Calculated properties

Experiment gives CuBr (F-43m) a zone-centre TO phonon of 125 cm⁻¹ (zincblende). revPBE+D3 gives gamma-CuBr [F-43m] a zone-center TO phonon frequency of 148 cm^-1.

As measured, AuSe (C2/m) has a volume of 23.02 Å³/atom (diffraction). HSE06+D3 predicts that AuSe [C2/m] has a V/N of 22.2 Å³/atom.

In experiments on ZnF2 (P42/mnm), a = 4.72, c = 3.14 Å (rutile). HSEsol predicts that rutile ZnF₂ has an a-axis lattice constant of 4.677 angstrom and a unit-cell parameter c of 3.107 angstrom.

optB88-vdW gives rock-salt LaTe [Fm3̄m] a single-crystal elastic constant C33 of 148 GPa, a single-crystal elastic constant C44 of 8.2 GPa and a single-crystal elastic constant C66 of 8.2 GPa.

When KMgF3 (Pm-3m) is measured, the highest zone-centre phonon is 457 cm⁻¹ (at room temperature, by far-infrared reflectivity, on a single crystal). SCAN gives perovskite KMgF3 [Pm-3m] (remark: without LO-TO splitting) a highest-frequency Γ mode without LO–TO splitting of 498 cm^-1.

As measured, GeS (Pnma) has an electronic permittivity of 14.8 (along c). HSEsol predicts that orthorhombic GeS has an optical dielectric constant of 11.6.

In the lab, Mn2O3 (Pbca) shows a formation enthalpy of -958 kJ/mol, or -1.99 eV/atom (orthorhombic). B3LYP gives alpha-Mn₂O₃ [Pbca] a heat of formation of -2.07 eV atom⁻¹.

In the lab, CoSb2O6 (P42/mnm) shows a = 4.649, c = 9.276 Å (powder, neutron diffraction). vdW-DF3-opt2 predicts that trirutile CoSb₂O₆ has an a-axis lattice constant of 4.680 angstrom and a unit-cell parameter c of 9.453 angstrom.

Experimentally, LiCoO2 (R-3m) has a = 2.816, c = 14.08 Å (HT-LCO, layered). PBE+D3 gives layered LiCoO₂ [R3̄m] an a-axis lattice constant of 2.827 angstrom and a unit-cell parameter c of 13.791 angstrom.

Experiment gives BaTiO3 (Pm-3m) a Young's modulus of 120 GPa (cubic, ceramic, above Tc), a C11 of 214 GPa (cubic) and a C12 of 140 GPa (cubic). Experiment gives BaTiO3 (tetragonal, P4mm) a shear modulus of 67 GPa (293 K, polycrystal average from single-crystal data) and a Poisson's ratio of 0.332 (293 K, polycrystal average from single-crystal data). PBE+D3 predicts that cubic BaTiO₃ has an aggregate shear modulus of 113 GPa, an isotropic modulus of elasticity E of 277 GPa, an aggregate Poisson's ratio of 0.230, a single-crystal elastic constant C11 of 302 GPa, a single-crystal elastic constant C12 of 105 GPa and a single-crystal elastic constant C13 of 105 GPa.

In experiments on Pd2MnSn (Fm-3m), the ordered moment is 4.2 μB (for Mn). rVV10 predicts that L21 Pd₂MnSn has a μ_spin(Mn) of 3.91 μ_B.

r²SCANh predicts that antifluorite Na₂Te has a calculated smallest direct gap of 3.13 eV.

Experiment gives RbBO2 (R-3c) a = 13.21, c = 7.78 Å. r²SCAN+D3 predicts that RbBO₂ [R3̄c] has an a-axis lattice constant of 13.160 angstrom and a unit-cell parameter c of 7.568 angstrom.

In experiments on Sb2Te3 (R-3m), the band gap is 0.3 eV (300 K). G₀W₀@PBE gives rhombohedral Sb₂Te₃ [R3̄m] (on the r2SCAN+rVV10 structure) a calculated E_g of 0.39 eV.

As measured, PbFe12O19 (P63/mmc) has a volume of 10.44 Å³/atom (diffraction). HSE06+D3 predicts that PbFe12O19 [P63/mmc] (remark: D3 may have made this false) has a V/N of 10.6 Å³/atom.

When TaSi2 (P6422) is measured, the formation enthalpy is -28 kcal/mol (298 K). rVV10 gives C40 TaSi2 [P6422] a heat of formation of -0.34 eV atom⁻¹.